Simulation summary

Compound	Symmetry	Case	Theory	Remark	Result	experiment
ZrCuGa	F-43m	neutral Zr vacancy (V_Zr), 48-site supercell, all Δμ = 0 relative to the elemental phases	DFT-LDA	doubtful: it includes the strain energy of another functional's geometry	defect formation enthalpy ΔHf 4.96 eV	-
Li2CaAg2P2	R-3m	(10-11) surface, 10.9 Å film	GAM	-	electron affinity (EA) 3.11 eV	-
CoNiCu3(11-20) slab	R3m	film 6.2 angstroms in thickness	HISS	-	DOS near EF (about ±0.2 eV) 0.226 states/eV per atom; spin polarization P close to the Fermi level -2.61 %; largest atomic spin magnetic moment 2.023 μ_B	-
VTe2H	R3m	-	DFT-LDA	-	calculated maximum bandgap in the neighbourhood of the Fermi energy 0.580 eV; calculated E_LUMO − E_HOMO 0.580 eV	-
Nb8Ge	Fmmm	neutral Nb vacancy (V_Nb) (next to 1 Ge and 13 Nb), 36-atom supercell, Ge-rich conditions	r²SCAN	-	defect formation enthalpy ΔHf 2.77 eV	-
CsGaS3	P21/c	In atom occupying a Ga lattice site (In_Ga), substitution level 1/8	r²SCAN	-	calculated maximum bandgap in the neighbourhood of the Fermi energy 2.828 eV; calculated E_LUMO − E_HOMO 2.828 eV	CsGaS3 (P21/c): optical gap 2.78 eV (at an unstated temperature, by diffuse reflectance spectroscopy, on a powder)
CaC2N2S2	C2/c	Y atom occupying a Ca lattice site (Y_Ca), 12.5% Y substitution	DD-PBE0	-	calculated maximum bandgap in the neighbourhood of the Fermi energy 3.826 eV; calculated E_LUMO − E_HOMO 1.466 eV; total magnetization of the cell 1 μ_B; largest atomic spin magnetic moment 0.197 μ_B	-
Sn5Se4(0 1 0) slab	P21/c	film 8.5 angstroms in thickness	r²SCAN	doubtful: it includes the strain energy of another functional's geometry	surface energy per unit area 0.35 J m-2	-
MgLa3AlS7	P63	Cl atom occupying a S lattice site (Cl_S) (site 3 of 3), substitution level 1/14	HSE	-	calculated maximum bandgap in the neighbourhood of the Fermi energy 3.085 eV; calculated E_LUMO − E_HOMO 0.000 eV	-
Pd3Bi3Sb	R-3	-	r²SCAN	-	DOS near EF (about ±0.4 eV) 0.455 states/eV per atom	-
Rb2RhCo2S4	Fmmm	-	r²SCAN	-	a-axis length 5.755 Å; lattice parameter b 10.12 Å; unit-cell edge length c 14.04 Å; density 4.225 g/cc; mean NN distance 2.483 Å; minimum nearest-neighbour distance 2.212 Å	-
Au3Sn2Sb2(1 1 0) slab	C2/m	film 8.1 angstroms in thickness	vdW-DF3-opt1	doubtful: it includes the strain energy of another functional's geometry	surface energy per unit area 0.66 J m-2	-
rock-salt GaTe	Fm-3m	-	mBEEF	-	DOS near EF (about ±0.4 eV) 0.375 states/eV per atom	-
KAuH3	I4/mmm	-	SG4	-	calculated maximum bandgap in the neighbourhood of the Fermi energy 1.029 eV; calculated E_LUMO − E_HOMO 1.029 eV	-
Ni6SnSe2(1 0 0) slab	I4mm	film 3.6 angstroms in thickness	r²SCAN	-	DOS near EF (about ±0.2 eV) 1.122 states/eV per atom	-
LaZrCu	Cmcm	-	r²SCAN	-	a-axis length 3.454 Å; lattice parameter b 16.23 Å; unit-cell edge length c 5.056 Å; density 6.883 g/cc; mean NN distance 2.825 Å; minimum nearest-neighbour distance 2.685 Å	-